* Mg-Sc-Ag compound Mg2Sc2Ag3 in R-3m: HSE06 hybrid DFT calculated band gap 0.0 eV
* Ir-Ni-Zn compound IrNi4Zn5 in P4/mmm: DFT (PBEsol) calculated band gap 0.0 eV
* BeZnSi2Sb2P2 in C2: LC-ωPBE calculated band gap 5.1 eV
* Pt-Rh-Au compound Pt2Rh3Au4 in Fmm2: DFT-LDA calculated band gap 0.0 eV
* Bi2O2Se in I4/mmm: HSE06 hybrid DFT calculated band gap 1.1 eV
* CuSrSeF in P4/nmm, uniaxial strain ε = -2% along [110]: WC calculated band gap 1.1 eV [measured: CuSrSeF (P4/nmm): band gap 2.8 eV (film, UV-vis-NIR optical transmission)]
* CIN in R3m, 2 GPa: HSE12 calculated band gap 5.8 eV
* HgCd5Se2Te4 in P3m1: PBEsol+D3 calculated band gap 0.0 eV
* Pd-Au-Sn compound PdAu4Sn in C2/m, +0.75% isotropic strain within the (010) plane: PBEsol+DMFT calculated band gap 0.0 eV
* cadmium zinc sulfide CdZn3S4 in Amm2, -1.6% isotropic strain within the (001) plane: B3LYP calculated band gap 3.1 eV [measured: Cd0.25Zn0.75S (alloy, P63mc): band gap 3.2 eV (film, optical absorption)]
* GaAl3Sb3As in Pm: r2SCAN meta-GGA calculated band gap 0.6 eV
* scandium gallium aluminum nitride ScGaAl2N4 in P4mm, 4 GPa: HSE06 hybrid DFT calculated band gap 1.9 eV
* MnCo4Tl2In in Pmmm: WC calculated band gap 0.0 eV
* AgLaOSe in P4/nmm, uniaxial strain ε = +1% along [001]: vdW-DF2 calculated band gap 1.0 eV
* V-Mo-Ti-Cr compound V6Mo3TiCr2 in Immm: HSE06 hybrid DFT calculated band gap 0.0 eV
* Bi2TmO4Br in P4/mmm, -1.5% isotropic strain within the (001) plane: HSE06 hybrid DFT calculated band gap 0.0 eV